First-principles data

crystal & symmetry & system & functional & mean atomic volume [Å³/atom] & experimental value \\
\hline
TlMo$_{3}$Te$_{3}$ & P6$_{3}$/m, no. 176 & - & DFT (PBEsol) & 25 & volume 25.20 Å³/atom (diffraction) \\
Ga$_{3}$CdZn$_{2}$Sc$_{3}$O$_{12}$ & Cm, no. 8 & -3% [010] uniaxial strain & PET-OMAD-S (machine-learned potential) & 11 & - \\
Al$_{6}$NbTi & C2/m, no. 12 & +1% equibiaxial strain in (100) & MACE-MPA-0 (machine-learned potential) & 16 & - \\
Ga2PBi & R3m & -3% uniaxial strain along [0001] & DFT (PBE) & 26 & - \\
Mg$_{2}$SiGeN$_{4}$ & Pc, no. 7 & +1.5% equibiaxial strain in (010) & DFT (PBEsol) & 11 & - \\
Ti$_{3}$ZrO$_{8}$ & P2/m, no. 10 & -1.5% equibiaxial strain in (100) & GFN1-xTB (tight binding) & 10 & - \\
yttrium hexaboride & Pm-3m, no. 221 & - & DFT (PBEsol) & 10 & - \\
NiRuGeSi & Pmn2$_{1}$, no. 31 & -2% [100] uniaxial strain & DFT (PBEsol) & 13 & - \\
AgCo & R-3m, no. 166 & - & DFT (PBE) & 15 & - \\
HgMgSeTe & Pmm2, no. 25 & - & r2SCAN+D3(BJ) & 31 & - \\
NiPdFe$_{2}$ & P4/mmm, no. 123 & +3% equibiaxial strain in (001) & MACE-MPA-0 (machine-learned potential) & 13 & - \\
wurtzite SiGe & - & - & DFT (PBE) & 22 & - \\